DFT results

According to r2SCAN, with independent particles, triclinic CuWO4 (P-1) (gap: own, wavelength: 248, period: 100, width: 30, height: 150) has a n_film(248 nm) of 2.22 and an Im(ñ) of the film at 248 nm of 1.30. According to r2SCAN+rVV10, CuGa2AsSe2(001) (I-4m2) has an ionization energy of 4.9 eV. At the r²SCAN level, MgZn2Te3(101) (Cc) shows a surface formation energy of 0.3 J/m2. According to r²SCAN, UHf3N4 (R-3m) has a principal plasma energy ratio ħω_p,mid/ħω_p,max of 0.93, a fraction of incident solar radiation absorbed by a flat surface of 31 %, a visible light transmission (VLT) at 10 nm film thickness of 42 %, a Q_LSP (−ε′/ε″) at 633 nm of 0.93, a R at 633 nm of 67 % and a difference in %R between polarizations (λ = 633 nm) of 6 points. At the r²SCAN level, Sr2Hf3O8 (C2/m) (remark: without LO-TO splitting) shows a highest optical phonon frequency at Γ of 662 cm^-1. According to HSE, Ca7SiN6 (Pbcn) has a theoretical Eg (direct) of 2.88 eV. According to G0W0@r2SCAN, Ba2MgH6 (P-3m1) (gap: G0W0, wavelength: 589, thickness: 500) has a theoretical G0W0 band gap to which the spectrum is shifted of 4.91 eV. According to HSE, Li2BaTe2 (I4/mmm) has a theoretical bandgap energy of 2.0 eV. According to spin-polarised G0W0@HSE06 (with r2SCAN+U's spin-orbit coupling added), CaCoF6 (R-3) (start: HSE06) has a QP band gap Eg (G0W0/HSE06, with SOC) of 5.08 eV, a splitting between majority- and minority-spin CBMs (HSE06-based G0W0, SOC included) of 0.99 eV and a HSE06+G0W0+SOC energy of the lowest empty d level relative to the conduction band minimum of 0.00 eV. At the r2SCAN+rVV10, from the Fermi surface level, YB (R-3m) shows an average plasma frequency of 4.04 eV. At the phonons at Γ and the response to a field (r2SCAN) level, half-Heusler ScNiSb shows a static dielectric constant used in AMSET of 20.7 and an effective phonon energy for polar optical scattering of 31 meV. According to r²SCAN, In2AsS (P4/mmm) has an electrical resistivity due to phonon scattering at 300 K in the direction of highest conductivity (r²SCAN plus any spin-orbit coupling correction) of 14.81 μΩ-cm. According to r²SCAN, AlSiCN(11-20) (P3m1) has a surface formation energy of 2.7 J/m2. According to r2SCAN+rVV10, Hg2TeO4 (C2/c) has a ρ of 8.50 g/cm^3, an energy relative to competing phases of 9 meV/atom and a crystal binding energy relative to isolated atoms of 2.97 eV atom⁻¹. According to r²SCAN, Sc3Ir3Ge2B (P-62m) has an atomic volume of 15 Å³/atom. According to HSE, La2InN (Cmcm) has a formation energy per atom of -1.0 eV atom⁻¹. At the r²SCAN level, LiFe2 (Fd-3m) shows a bulk modulus K of 79 GPa. According to Boltzmann equation in r2SCAN+rVV10, Mg2CdSe3 (Cmc21) (temperature: 300) has an orientation-averaged phonon thermal conductivity at 300 K from r²SCAN Boltzmann transport calculations of 5.41 W m-1 K-1, a minimum over directions of the lattice thermal conductivity κl at 300 K from r2SCAN Boltzmann transport of 4.89 W m-1 K-1, a highest-to-lowest directional ratio of lattice thermal conductivity κl at 300 K obtained by solving the BTE with r2SCAN force constants of 1.28, a r2SCAN+vdW average phonon linewidth-to-frequency ratio at 300 K of 1.0 % and a ratio of coherence conductivity κc to total lattice thermal conductivity κL at 300 K (BTE with the r2SCAN functional) of 1.72 %. At the r²SCAN level, Sc4NbN5 (I4/m) shows a bulk modulus K of 237 GPa. At the r²SCAN level, wolframite-type ScNbO4(010) (P2/c) shows an ionization energy of 7.3 eV. At the r2SCAN+D4 level, C6O2F4 (P21/c) shows an atomic volume of 12 Å³/atom. Experiment gives it a volume of 12.27 Å³/atom (100 K, diffraction). At the HSE level, Sc2Ti2O7 (C2/m) shows a theoretical bandgap energy of 5.5 eV. At the r2SCAN+rVV10 level, TmCoC (P42/mmc) shows an atomic volume of 14 Å³/atom. According to r²SCAN, BaSrMo2O6(100) (Fm-3m) has a surface formation energy of 1.3 J/m2. According to r²SCAN, CaMgF4(010) (C2/c) has a surface formation energy of 0.6 J/m2. At the r²SCAN level, Ho2V2C3(10-1) (C2/m) shows a surface formation energy of 2.0 J/m2. According to r²SCAN, ilmenite-type CdSnO3 has a r2SCAN-BTE phonon thermal conductivity at 300 K, maximised over all directions of 9.29 W m-1 K-1 and a κL(isotopically pure)/κL(natural) − 1 (r2SCAN, 300 K) of 1.48 %. At the r²SCAN level, Ni9SiSb2 (P4/mmm) shows a principal plasma energy ratio ħω_p,mid/ħω_p,max of 1, a fraction of incident solar radiation absorbed by a flat surface of 39 %, a visible light transmission (VLT) at 10 nm film thickness of 25.3 %, a Q_LSP (−ε′/ε″) at 555 nm of 0.52, a R at 555 nm of 62 % and a difference in %R between polarizations (λ = 555 nm) of 1 points. At the a model fitted to full electron-phonon transport (PBEsol, on bands fitted to HSE06's) level, Al2S3 (R-3c) shows a peak p-type power factor (PF) of 16 μW/(cm K²). According to PBE0, PbMgF4 (Cmc21) has a net magnetic moment μ of 0.0 μB/atom. At the HSE level, Cu2InAlO4 (P-3m1) shows an atomic volume of 12 Å³/atom. According to r²SCAN, LaIn3 (Pm-3m) has a net magnetic moment μ of 0.0 μB/atom.